Computed values

Within DFT (r2SCAN), CePdGe2 (space group Cmcm) is found to have a B0 of 94 GPa.
Within G0W0@r²SCAN, Rb2Se (space group P-62m) is found to have a calculated difference between the direct and fundamental G0W0 band gaps without excitonic effects of 0.00 eV.
Within r²SCAN+rVV10, SrSn3Te4 (space group P4/mmm) is found to have an E_f of -0.69 eV/atom.
Within DFT (PBE), TiMnH7 (space group R3m) is found to have an E_f of -0.03 eV/atom.
Within DFT (r2SCAN), Th(AsO4)Cl (space group Cmcm) is found to have a density of 5.54 g/cm3, a formation energy ΔEcp relative to the most competing phases of 9 meV per atom and an E_coh of 5.59 eV/atom.
LuCu2RhS4 (space group Pmc21) was studied in hybrid DFT (HSE06), where its calculated energy band gap equals 1.19 eV.
Within hybrid DFT (HSE06), K2BaP6 (space group P6/mmm) is found to have a calculated lowest direct bandgap of 1.90 eV.
BaFe2O4 (space group C2) was studied in r²SCAN+U, where its mean atomic volume equals 15.9 Å3/atom. Measurements on BaFe2O4 (Cmc21) find a volume of 15.40 Å³/atom (diffraction).
Within DFT (r2SCAN), ScHf2Hg2 (space group I4/mmm) is found to have a B0 of 105 GPa.
Within r²SCAN+rVV10, Sr2Pb3F10 (space group R-3m) is found to have a density of 6.57 g/cm3, a formation energy ΔEcp relative to the most competing phases of 8 meV per atom and an E_coh of 4.73 eV/atom.
SrMnO3 (space group Pm-3m) (double counting: following, kelvin: 600) was studied in PBEsol+DMFT at 600 K, paramagnetic, where its DMFT gap in the paramagnetic phase equals 1.4 eV, its largest persistent on-site moment along one axis in the paramagnetic DMFT solution equals 2.9 Bohr magnetons and its highest DMFT-calculated instantaneous local moment along the quantization axis equals 3.12 Bohr magnetons. Experimentally, SrMnO3 (4H hexagonal perovskite, P63/mmc) has a band gap of 2.5 eV (film, UV-Vis transmission).
Within DFT (r2SCAN), CaHgPb (space group P63mc) is found to have a total magnetic moment per atom of 0.00 μ_B/atom.
Within DFT (r2SCAN), Fr2CsTe2 (space group R-3m) is found to have a mean atomic volume of 54.8 Å3/atom.
Within DFT (r2SCAN), NaTl2InF6 (space group Fm-3m) is found to have a total magnetic moment per atom of 0.00 μ_B/atom.
Within r²SCAN+rVV10, CsKSnI6 (space group R3) is found to have a total magnetic moment per atom of 0.00 μ_B/atom.
Within r²SCAN+rVV10, KPd3Br7 (space group P2) is found to have a total magnetic moment per atom of 0.00 μ_B/atom.